rev-vdW-DF2 predicts that VMn3Te8 in R-3m has a net spin moment of 0.83 μB/atom. PBEsol gives BaVMnP2 in F222 (remark: not the ground state) a net spin moment of 0.39 μB/atom. r2SCAN+rVV10 predicts that Co3Pt2Al3 in R-3m, No. 166 (in the unit cell of Co3Pt2Ni3) has a net spin moment of 0.63 μB/atom. r²SCAN predicts that Fe5Pt2 in C2/m, No. 12 (in the unit cell of Fe5Co2) has a net spin moment of 2.05 μB/atom. OFR2 predicts that Ca2Cr2O5 in P4/mmm, No. 123 (remark: not the ground state) has a net spin moment of 0.67 μB/atom. PBEsol gives SrCaMn8As4 in P2/m (remark: doubtful) a net spin moment of 0.25 μB/atom. PBEsol predicts that YbMn2Sn2 in I4/mmm (remark: not the ground state; 4f moments left out) has a net spin moment of 0.96 μB/atom. PBEsol gives MnAu9Cu2 in P4/mmm, No. 123 (P = 15 GPa) a net spin moment of 0.36 μB/atom. r²SCAN gives PbTi2RuO6 in Fm-3m, No. 225 (P = 8 GPa) a net spin moment of 0.40 μB/atom. optB86b-vdW gives HfV2SnS8 in P2/m, No. 10 a net spin moment of 0.15 μB/atom. r2SCAN+rVV10 gives HgFeRh4Al2 in P4/mmm a net spin moment of 0.57 μB/atom. r²SCAN predicts that Co2Nb3Ge4 in C2/m, No. 12 has a net spin moment of 0.17 μB/atom. WC predicts that ordered Hf0.75Zr0.25Cu in P4/mmm, No. 123 (remark: doubtful) has a net spin moment of 0.13 μB/atom. LDA gives TiAlCo2 in P4/mmm a net spin moment of 0.11 μB/atom. As measured, TiAlCo2 (Fm-3m) has a saturation moment per atom of 0.1875 μB (5 K, SQUID magnetometry). PBEsol+U+SOC predicts that Gd2S2Te in P-3m1, No. 164 has a net spin moment of 2.78 μB/atom. PBEsol predicts that Zr2CoNiPb2 in P-4m2 has a net spin moment of 0.11 μB/atom. GAM predicts that FeN in I4/mmm, No. 139 has a net spin moment of 0.00 μB/atom. BEEF-vdW predicts that CoNi2Pd in P4/mmm (+2% biaxial strain in the (001) plane) has a net spin moment of 0.84 μB/atom. WC predicts that AlMn in P4/mmm, No. 123 (+2.4% isotropic strain within the (001) plane) (remark: not the ground state) has a net spin moment of 0.00 μB/atom. N12 predicts that VMoF6 in P4/mmm, No. 123 (P4/mmm-type order, 67% pairs of dissimilar atoms) has a net spin moment of 0.30 μB/atom. r2SCAN-L predicts that CrMnPt6 in P4/mmm (-1% biaxial strain in the (110) plane) has a net spin moment of 0.90 μB/atom. RS-DDH gives KTlMnSnI6 in R3, No. 146 (in the unit cell of TlAgMnSnI6) a net spin moment of 0.50 μB/atom. WC predicts that ReNiSn in F-43m has a net spin moment of 0.70 μB/atom. TASK gives Ba2FeF6 in I4/mmm a net spin moment of 0.44 μB/atom. MS-B86bl predicts that Ni4Cu3 in I4/mmm has a net spin moment of 0.30 μB/atom. PBEsol predicts that Fe2PdNi5 in Pbam has a net spin moment of 1.18 μB/atom. PBEsol predicts that Ti5Co4Al in P4/mmm (remark: doubtful) has a net spin moment of 0.21 μB/atom. HSE03 gives TaRuCoGa in P-43m, No. 215 a net spin moment of 0.25 μB/atom. PBEsol gives NbV2O6 in P4_2/mnm, No. 136 a net spin moment of 0.33 μB/atom. SCAN predicts that Hf2ReMn3 in R-3m, No. 166 (remark: doubtful) has a net spin moment of 0.73 μB/atom. vdW-DF2 gives MnNi15 in Pm-3m, No. 221 a net spin moment of 0.69 μB/atom. r²SCAN gives Cr8InGa in P4/m a net spin moment of 0.00 μB/atom.